{"compound": "W₂MoVS₈", "space_group": "Pmm2, orthorhombic", "method": "GFN1-xTB (tight binding)", "remark": "without LO-TO splitting", "highest zone-center phonon [cm⁻¹]": 435}
{"compound": "NbZr2O6", "space_group": "I4/mmm", "system": "+2.4% biaxial strain in the (110) plane", "method": "PBE", "volume [Å³ per atom]": 11}
{"compound": "MnFe₂Ni₉", "space_group": "Cmmm, orthorhombic", "method": "PET-OMat-S (machine-learned potential)", "lowest optical phonon at the zone centre (negative if imaginary) [cm⁻¹]": 106.0}
{"compound": "GaBNP", "space_group": "Pm, monoclinic", "method": "PBE", "volume [Å³ per atom]": 12}
{"compound": "Zr₅CN₄", "space_group": "C2/m, monoclinic", "system": "+1.6% biaxial strain parallel to (100)", "method": "PBEsol", "calculated band gap [eV]": 0.0}
{"compound": "ordered Ba₀.₅Sr₀.₅TiO₃", "space_group": "P4/mmm, tetragonal", "system": "[001] axis strained uniaxially by -1.5%", "method": "revPBE", "calculated smallest direct gap [eV]": 1.992, "measured": "Ba0.5Sr0.5TiO3 (alloy, Pm-3m): smallest direct gap 3.96 eV (film, optical transmittance)"}
{"compound": "FeNi2O3", "space_group": "P-3m1", "method": "SevenNet-l3i5 (machine-learned potential)", "remark": "not the ground state", "volume [Å³ per atom]": 10}
{"compound": "ordered ZrS₁.₅Te₀.₅", "space_group": "Pmn2₁, orthorhombic", "system": "-2% biaxial strain parallel to (010)", "method": "PBE", "remark": "doubtful", "density of states within about 0.4 eV of the Fermi level [states/eV per atom]": 0.390}
{"compound": "CrVO₄", "space_group": "I4₁md, tetragonal", "system": "[100], [001] shear strain component = +2.25%", "method": "LDA", "magnetic moment [μB per atom]": 0.5}
{"compound": "Nb₅TiC₃B₃", "space_group": "P3m1, trigonal", "system": "external pressure of 7.5 GPa", "method": "r2SCAN", "lattice constant a [Å]": 3.241, "lattice constant c [Å]": 14.82, "density [g/cm³]": 7.155, "mean distance to the nearest neighbour [Å]": 2.196, "mean distance from the Ti site to its 6 nearest neighbours [Å]": 2.135}
{"compound": "Ta₅Fe₄Si₄", "space_group": "I4/m, tetragonal", "method": "PBE", "largest spin moment on one atom [μB]": 0.000}
{"compound": "ordered Ge₁.₅Si₁.₅N₄", "space_group": "P3, trigonal", "method": "PET-OMAD-S (machine-learned potential)", "remark": "without LO-TO splitting", "highest zone-center phonon [cm⁻¹]": 961}